First-principles data

MgCd₄ZnO₆ [Pm, No. 6] by HSE06 -> volume 18.0 Å³/atom
Bi2Rh [C2/m] by HSEsol -> volume 23.6 Å³/atom; vs experimental value: Bi2Rh (P21/c): volume 24.14 Å³/atom (diffraction)
BaVF₆ [R3̄m, No. 166] by revPBE0 -> volume 14.9 Å³/atom
Nb₃WO₆ [R3, No. 146] by LDA -> volume 10.9 Å³/atom
MgPtCu₄ [F4̄3m, No. 216] by PBEsol -> volume 12.9 Å³/atom
BaCaBeSb2 [Cmc21], at 2 GPa by AM05 -> volume 27.9 Å³/atom
Zn₃Al [C2/m, No. 12], (010) biaxial strain, ε = -1% by r²SCAN (remark: doubtful: the k-mesh, or the interpolation on it, may be too coarse) -> volume 14.8 Å³/atom
TiFe₄S₄ [I4/m, No. 87] by r²SCAN (remark: doubtful) -> volume 15.6 Å³/atom
WMo₂Cr [F4̄3m, No. 216], (001) biaxial strain, ε = -1.5% by BEEF-vdW -> volume 14.6 Å³/atom
YSn [P2₁/m, No. 11] by HSE06 -> volume 27.4 Å³/atom
VPd2Au [P4/mmm] by HSE06 -> volume 15.0 Å³/atom
HfSiC₂ [Pmc2₁, No. 26], (001) biaxial strain, ε = -3.6% by HSE06 -> volume 12.3 Å³/atom
SrMgAl4 [Cmmm] by PBEsol -> volume 21.9 Å³/atom
rhombohedral barium titanate, at 15 gigapascals by PBEsol -> volume 11.7 Å³/atom; vs experimental value: BaTiO3 (R3m) at ambient pressure: volume 12.85 Å³/atom (diffraction)
FrScSe2 [P63/mmc] by PET-MAD-S 1.6 (machine-learned potential) -> volume 30.4 Å³/atom
Ag₃AlGa₂Se₆ [P31m, No. 157] by PET-OMat-S (machine-learned potential) -> volume 22.5 Å³/atom
HfZrTaNb₅S₁₂ [P1, No. 1] by HSE06 -> volume 21.2 Å³/atom
fluorite-type nickel disilicide by GFN1-xTB (tight binding) -> volume 15.0 Å³/atom; vs experimental value: volume 13.17 Å³/atom (diffraction)
Cl (chlorine) [R3̄m, No. 166] by LDA -> volume 24.8 Å³/atom; vs experimental value: Cl (Cmce): volume 29.05 Å³/atom (diffraction)
Zn₇Se₄S₂Te [Cm, No. 8] by HSE06 -> volume 23.0 Å³/atom
α-tin monoxide [P4/nmm, No. 129] by r²SCAN+rVV10 -> volume 17.1 Å³/atom; vs experimental value: volume 18.13 Å³/atom (296 K, diffraction)
zinc-blende gallium arsenide, uniaxial [001] strain of +3% by r²SCAN -> volume 23.0 Å³/atom; vs experimental value: unstrained GaAs (F-43m): volume 22.59 Å³/atom (diffraction)
LiTlTiF₆ [P312, No. 149] by r²SCAN+rVV10 -> volume 15.4 Å³/atom
Lu₃N₂ [P3̄m1, No. 164] by r²SCAN -> volume 16.4 Å³/atom
ScPd₂Zn₃ [P6/mmm, No. 191] by LDA -> volume 15.2 Å³/atom
Ga₂Al₄N₃As₃ [P3m1, No. 156] by r²SCAN+rVV10+SOC -> volume 16.1 Å³/atom
CsK₂Na₂H₅ [C2/m, No. 12] by LDA (remark: doubtful: it relaxed to a cell whose proportions differ from the given one's by over 8%) -> volume 18.5 Å³/atom
AlGaSnI₆ [R3, No. 146] by LDA -> volume 35.8 Å³/atom
PbSnSe₂ [P4/mmm, No. 123] by PBEsol -> volume 27.4 Å³/atom
Pb₇S₂SeTe₄ [R3m, No. 160] by LDA -> volume 29.0 Å³/atom
Fe₂Co [I4/mmm, No. 139] by PBEsol -> volume 11.1 Å³/atom
YClI2 [C2/m] by PET-OMat-S+D3(BJ) (machine-learned potential) -> volume 39.2 Å³/atom